Within PBEsol+D3(BJ), the (110) surface plane of antifluorite lithium sulfide (space group Fm3̄m, No. 225) (22.1 Å film) is found to have an ionization energy of 5.37 eV.
The (100) surface plane of TaNbWSi₆ (tantalum niobium tungsten silicide) (space group Fmm2, No. 42) (4.6 Å film) was studied in r2SCAN meta-GGA, where its specific surface energy equals 2.11 J/m².
Within DFT (PBEsol), a gold substitutional on platinum (Au_Pt) (next to 3 Ni and 9 Pt) in intermetallic Co₂Pt₃Ni₂ (space group R3m, No. 160) (16.7% Au) is found to have a N(E) within ~0.4 eV of EF of 1.237 states/eV per atom, a spin polarization ratio near the Fermi energy of -58.08 %, a total spin magnetic moment of the cell of 11.35 μB and a maximum local spin moment of 1.890 μB.
The (100) surface plane of RbKCaH₄ (rubidium potassium calcium hydride) (space group I4mm, No. 107) (8.8 Å film) was studied in HSE06 hybrid DFT, where its specific surface energy equals 0.27 J/m².
Within r2SCAN meta-GGA, the (010) surface of IrIn2BiO8 (space group Cmmm) (6.9 Å film) (remark: not the ground state) is found to have a CBM depth below vacuum of 6.14 eV.
Within BEEF-vdW, ZnCd4S4Se (space group P1) is found to have an electron effective mass of 0.12 mₑ.
Within r²SCAN+rVV10, MnFe5Ni (space group R3m) is found to have a N(E) within ~0.4 eV of EF of 0.804 states/eV per atom, a spin polarization ratio near the Fermi energy of -59.32 % and a maximum local spin moment of 3.312 μB.
MgSnO2 (space group Fmm2) was studied in HSE06+D3(BJ), where its calculated largest gap near EF equals 3.753 eV and its calculated E_gap (HOMO-LUMO) equals 3.753 eV.
The (10-10) surface of UOs2 (space group P63/mmc) (9.3 Å film) was studied in r2SCAN meta-GGA, where its specific surface energy equals 2.66 J/m².
Within WC, the (100) surface plane of intermetallic Ca₂Ir₂In (space group P4/mbm, No. 127) (13.7 Å film) (remark: doubtful: it includes the strain energy of another functional's geometry) is found to have a specific surface energy of 1.19 J/m².
Within HSE06 hybrid DFT, Zn substituting for Ga in perovskite YGaO3 (space group Pnma) (1 in 8) is found to have a calculated largest gap near EF of 4.581 eV, a calculated E_gap (HOMO-LUMO) of 0.757 eV, a total spin magnetic moment of the cell of 1 μB and a maximum local spin moment of 0.205 μB.
Within optB88-vdW, a neutral vacancy on the aluminum sublattice (V_Al) (site 1 of 3) in intermetallic CoPtNi₃Al₃ (space group Pm, No. 6) (24-atom cell, from the pure elements) (remark: doubtful: it includes the strain energy of another functional's geometry) is found to have a ΔEf of 2.29 eV.
Experiment gives PbSe2 (I4/mcm) a = 6.427, c = 7.703 Å (powder X-ray diffraction). lead diselenide (space group I4/mcm, No. 140) was studied in r2SCAN meta-GGA, where its lattice parameter a equals 6.477 Å and its length of lattice vector c equals 7.805 Å.
Within DFT (PBEsol), intermetallic YScPd₂ (space group Fm3̄m, No. 225) is found to have a N(E) within ~0.2 eV of EF of 0.668 states/eV per atom, a mean Fermi velocity ⟨vF⟩ of 5.984 10⁵ m/s, a Voigt–Reuss–Hill shear modulus of 30.28 GPa, a Hill-averaged Young's modulus of 83.20 GPa, a second-order elastic constant C11 of 154.4 GPa and a second-order elastic constant C12 of 87.60 GPa.
Within EAM (force field), the (001) surface plane of intermetallic Zr₈Au (space group I4/mmm, No. 139) (8.4 Å film) is found to have a specific surface energy of 1.30 J/m².
Within r2SCAN meta-GGA, the (10-10) surface of AuNiBi2 (space group P-3m1) (3.8 Å film) is found to have a specific surface energy of 0.41 J/m².
Within HSE06 hybrid DFT, a copper substitutional on platinum (Cu_Pt) in intermetallic Ca₂PtAu (space group Amm2, No. 38) (1 in 6) is found to have a N(E) within ~0.4 eV of EF of 0.322 states/eV per atom.
Sc4SbAs3O12 (space group R3m) was studied in MACE-MPA-0+D3(BJ) (machine-learned potential), where its volume per atom equals 14.8 Å3/atom.
Within optB88-vdW, the (100) surface plane of intermetallic SrRh₂Sn₂ (space group P4/nmm, No. 129) (6.8 Å film) (remark: doubtful: it includes the strain energy of another functional's geometry) is found to have a specific surface energy of 0.95 J/m².
Ca₂Y₃LuO₈ (calcium yttrium lutetium oxide) (space group Cm, No. 8) was studied in DFT (PBEsol) (remark: doubtful), where its harmonic average of the effective mass of holes over crystal directions equals 1.396 mₑ.
Within DFT (PBEsol), a neutral vacancy on the silicon sublattice (V_Si) (site 4 of 6) in ordered Sn₀.₁Ge₀.₃Si₀.₆ (space group Cm, No. 8) (30-atom cell) (remark: doubtful: the moment doesn't fit the electron count, so bands are partly filled on this k-mesh) is found to have a total spin magnetic moment of the cell of 0.666 μB and a maximum local spin moment of 0.081 μB.
SnInSbTe₄ (space group R3m, No. 160) was studied in rev-vdW-DF2, where its volume per atom equals 31.8 Å3/atom.
Within DFT-LDA, a two-dimensional (2D) nanosheet of ordered SnS₁.₅Se₀.₅ (space group Cm, No. 8) (1 layer) is found to have a harmonic average of the effective mass of holes over crystal directions of 0.440 mₑ.
A two-dimensional (2D) nanosheet of HgPH₃ (space group P2₁/m, No. 11) (2 layers) was studied in HISS+SOC, where its optical absorption of the free-standing film at λ = 589 nm equals 0.000 % and its optical absorption of the free-standing film at λ = 193 nm equals 10.10 %.
Within TASK, a niobium substitutional on cadmium (Nb_Cd) in cinnabar-type cadmium telluride (1 in 12) (remark: doubtful) is found to have a total spin magnetic moment of the cell of 3 μB and a maximum local spin moment of 2.044 μB.
A neutral vacancy on the fluorine sublattice (v_F) in AgVF₆ (silver vanadium fluoride) (space group R3̄, No. 148) (32-atom cell) was studied in r2SCAN meta-GGA, where its mean radial shift ⟨Δr⟩ of the defect's first neighbours (negative if inward) equals 0.379 Å and its largest host-atom relaxation distance equals 0.619 Å.
Within r2SCAN meta-GGA, a (010) slab of intermetallic Fe₅Ni (about 15 Å thick ({110} on the underlying cubic axes), with Ru for the outermost Fe) (remark: doubtful: the result may owe much to the strain of another method's geometry) is found to have a workfunction of 4.71 eV.
BeAg₂SiSe₄ (space group I4̄, No. 82) was studied in DFT (PBEsol), where its second-order elastic constant C13 equals 55.61 GPa, its second-order elastic constant C33 equals 75.84 GPa, its second-order elastic constant C44 equals 21.24 GPa and its νH equals 0.362.
calcium metavanadate (space group C2/c, No. 15) was studied in PET-OMAD-S+D3(BJ) (machine-learned potential), where its Voigt–Reuss–Hill shear modulus equals 17.55 GPa, its Hill-averaged Young's modulus equals 44.85 GPa, its νH equals 0.278, its polycrystalline P-wave velocity equals 4.469 km s⁻¹, its polycrystalline shear wave velocity equals 2.480 km s⁻¹ and its Debye temperature derived from elastic moduli equals 330.7 K.
Within PET-OMAD-S (machine-learned potential), Mg2YIn3 (space group Cmmm) is found to have a volume per atom of 23.0 Å3/atom.
Within r²SCAN+rVV10, a neutral H interstitial in La3Y5S8 (space group R-3m) (32-atom cell) is found to have a N(E) within ~0.4 eV of EF of 0.448 states/eV per atom.
Within optPBE-vdW, Sr₂HfS₄ (strontium hafnium sulfide) (space group Pbam, No. 55) is found to have a harmonic average of the effective mass of holes over crystal directions of 0.637 mₑ.